Calculated properties

We ran GGA-PBEsol on Y4Ga3BN8 (space group Pm) and found that its calculated Eg is 0.49 eV.
We ran r²SCAN on Sn3Si5 (space group R3m) (remark: doubtful: the gap is so narrow that the bands may be crossed or inverted) and found that its calculated Eg is 0.11 eV.
When W2MoS4Se2 (space group P3m1) (+1% uniaxial strain along [0001]) is calculated with PBE+D3(BJ), the calculated Eg is 0.77 eV.
We ran r²SCAN on cubic BaZrO3 (space group Pm-3m) and found that its calculated Eg is 3.65 eV. Experiment gives it a band gap of 4.76 eV (cubic perovskite, UV-visible transmittance).
We ran GW (G0W0 from PBE) on GaAlSeS (space group P3m1) (+2.4% biaxial strain in the (0001) plane) and found that its calculated Eg is 1.89 eV.
When lithium iron arsenate (space group Pnma) (on the lattice of LiFePO4) is calculated with DFT-LDA, the calculated Eg is 0.00 eV.
When PbSrHfSnO6 (space group Pmmm) (at 3 GPa) is calculated with HSE06@PBE, the calculated Eg is 4.61 eV.
We ran GW (G0W0 from PBE) on HfSnSe4 (space group P-3m1) and found that its calculated Eg is 0.85 eV.
We ran GGA-PBE on Cd2Sn2STe3 (space group Pmmm) (on the lattice of Ge2Sn2STe3) and found that its calculated Eg is 0.00 eV.
When Nb2SSe3 (space group P-6m2) (+1% biaxial strain in the (0001) plane) is calculated with PBE+D3(BJ), the calculated Eg is 0.00 eV.
When InAlO3 (space group R32) is calculated with HSE06@PBE, the calculated Eg is 4.23 eV.
When aluminum phosphide (space group R-3m) is calculated with r²SCAN, the calculated Eg is 0.93 eV. When AlP (F-43m) is measured, the band gap is 2.5 eV (4 K, excitonic edge of the indirect gap).
When tantalum pentoxide (space group Pmmn) is calculated with GGA-PBEsol, the calculated Eg is 2.28 eV. Measurements on Ta2O5 (phase not stated) find a band gap of 3.85 eV (crystalline).
We ran GGA-PBE on Pb3HfNb2O9 (space group Cmmm) (+2.4% biaxial strain in the (001) plane, other dimensions held) and found that its calculated Eg is 0.00 eV.
When wurtzite zinc telluride is calculated with GW (G0W0 from PBE), the calculated Eg is 2.47 eV. Measurements on ZnTe (P63mc) find a band gap of 2.3 eV (nanostructure, micro-photoluminescence of single nanowires at room temperature).
When W3MoS6Se2 (space group P3m1) (-1.5% uniaxial strain along [11-20]) is calculated with GFN1-xTB (tight binding), the calculated Eg is 0.83 eV.
We ran GGA-PBE on SnPt3SSe7 (space group P3m1) (+1.6% biaxial strain in the (0001) plane) and found that its calculated Eg is 0.00 eV.
We ran PBE0 on Ag2GaVTe4 (space group I-4) (+3% uniaxial strain along [001]) (remark: doubtful: the step to a band edge, which was taken from another method's bands, may not hold here) and found that its calculated Eg is 2.06 eV.
We ran AM05 on HfZr3O8 (space group P-4m2) and found that its calculated Eg is 4.09 eV.
When Al3P2As (space group P3m1) (-1% uniaxial strain along [0001]) is calculated with HSE06@PBE, the calculated Eg is 2.06 eV.
When HfCo6Ge6 (space group P6/mmm) (-0.8% uniaxial strain along [1-100]) is calculated with GGA-PBEsol, the calculated Eg is 0.00 eV.
We ran HSE06@PBE on SnGeSi4 (space group Imm2) and found that its calculated Eg is 0.90 eV.
When W4S3Se5 (space group P3m1) (P3m1 order with 15% unlike pairs) is calculated with DFT-LDA, the calculated Eg is 0.34 eV.
We ran r²SCAN on Ti2Ta3Nb3C4 (space group P3m1) and found that its calculated Eg is 0.00 eV.